Calculated properties

formula & symmetry & system & functional & remark & result & experiment \\
\hline
MgLaIrGe2 & I-4m2 & +2.4% uniaxial strain along [001] & HSE06 & - & average volume per atom 20 Å³/atom & - \\
Cr$_{2}$MoNbN$_{2}$ & P4mm, tetragonal & - & PBEsol & - & near-Fermi-level density of states (DOS, window half-width ≈ 0.2 eV) 0.413 states/eV per atom & - \\
Rb2PbCl4 & C2/m & - & mTASK & doubtful & electron effective mass 1.01 m₀ & - \\
AlIn$_{3}$As$_{2}$Sb$_{2}$ & Pmm2, orthorhombic & - & PET-MAD-S 1.6 (machine-learned potential) & - & arithmetic mean of the Voigt and Reuss shear moduli 24.86 GPa; isotropic Young's modulus in the Voigt–Reuss–Hill (VRH) scheme 64.20 GPa; isotropic Poisson ratio (VRH) 0.291; calculated Vickers hardness (empirical relation) 3.753 GPa; longitudinal wave velocity of the polycrystalline aggregate 4.001 km/s; polycrystalline transverse sound velocity 2.171 km/s & - \\
ZnCd$_{2}$MgTe$_{4}$ & Pmm2, orthorhombic & - & PET-OMAD-S (machine-learned potential) & without LO-TO splitting & highest-frequency Γ mode without LO–TO splitting 249 1/cm & - \\
monoclinic barium bismuthate & C2/m, monoclinic & - & PBEsol & - & E$_{f}$ -1.9 eV per atom & - \\
AgCr$_{3}$Se$_{8}$ & C2/m, monoclinic & AFM, alternating (010) planes & r²SCAN & - & density ρ 5.210 g/cm³; average distance from each atom to its closest neighbor 2.292 Å & - \\
C$_{3}$H$_{5}$N$_{3}$O$_{8}$ & Cmc2$_{1}$, orthorhombic & -1% equibiaxial strain in (001) & HSE06+D3(BJ) & - & electron effective mass 5.90 m₀ & - \\
HgCd$_{5}$S$_{3}$Te$_{3}$ & Cm, monoclinic & +1.6% biaxial (001) strain at constant perpendicular cell length & r²SCAN & - & calculated band gap 0.6 eV & - \\
MnP-type PdGe & Pnma & -2.4% biaxial strain in the (001) plane & r²SCAN & - & average volume per atom 16 Å³/atom & unstrained PdGe (Pnma): volume 15.75 Å³/atom (diffraction) \\
Hf$_{4}$CN & I-4m2, tetragonal & - & PBEsol & - & near-Fermi-level density of states (DOS, window half-width ≈ 0.2 eV) 0.399 states/eV per atom & - \\
Fe$_{4}$MoTa & P-3m1, trigonal & +2.4% equibiaxial strain in (0001) & MACE-MPA-0 (machine-learned potential) & - & average volume per atom 13 Å³/atom & - \\